compound, symmetry, case, theory, remark, total magnetic moment per atom [μB/atom], measured
SrI2-type europium diiodide, -, "(001) facet, slab thickness = 8.1 Å", r2SCAN, -, 2.33, -
WCo2Pt, No. 119, -, PBEsol, -, 0.34, -
nickel monoxide, No. 139, -, SCAN+rVV10, -, 1.00, -
Ba2PtNi, No. 160, "(11-20) facet, slab thickness = 8.6 Å", LDA, doubtful: the smearing may have much effect on the result, 0.00, -
MnNi3Ga, C2/c, "(001) surface, 8.2 Å film", r2SCAN, -, 1.02, -
alpha-copper(II) pyrovanadate, -, "(010) facet, slab thickness = 5.1 Å", PBEsol, not the ground state; doubtful: the cell isn't fully relaxed, 0.17, -
Cr2CoB2, No. 127, -, r2SCAN, -, 0.92, -
MnCoGe, Pnma, -, PBEsol, -, 1.20, "saturation moment per atom = 1.29 μB (polycrystal, 2 K, magnetometry to 7 T)"
ErHCl, No. 166, "two-dimensional crystal, thickness 1 layer", r²SCAN+D3(BJ), -, 0.95, -
DyCuSi, No. 194, -, PBEsol, -, 1.60, -
NbMoIr3Co3, No. 38, -, PBEsol, -, 0.07, -
RhNiCu4, No. 123, "(110) facet, slab thickness = 5.4 Å", LDA, -, 0.05, -
Mn2ZnC, R3m, "(11-20) surface, 5.6 Å film", HSE06, -, 1.52, -
K2NaCuF6 elpasolite, -, -, vdW-DF2, not the ground state, 0.20, -
Ba2LaRuS6, No. 225, -, HISS, not the ground state, 0.30, -
UCuSb2, No. 129, "(101) facet, slab thickness = 7.8 Å", r2SCAN, -, 0.72, -
Cs2NiBr5, No. 107, -, PBEsol+SOC, -, 0.12, -
K2IrO4, No. 12, "(001) facet, slab thickness = 11.6 Å", r²SCAN+D3(BJ), -, 0.14, -
Ru2Co3Ni2, No. 8, "(010) facet, slab thickness = 3.6 Å", r2SCAN, -, 1.68, -
Mn2FeSn, No. 216, "(110) facet, slab thickness = 4.2 Å", r2SCAN, -, 2.78, -
Li4IrO4, No. 87, "(110) facet, slab thickness = 10.1 Å", r2SCAN, not the ground state; doubtful: two programs disagree under PBEsol, 0.33, -
YFeGe, No. 139, "(100) facet, slab thickness = 6.0 Å", PBEsol, -, 0.43, -
BaRuO3, Imma, -, PBEsol, doubtful, 0.32, "BaRuO3 (3C cubic perovskite, Pm-3m): saturation moment per atom = 0.16 μB"
Ag2Co2TeO6, No. 12, -, HSE06, -, 0.55, -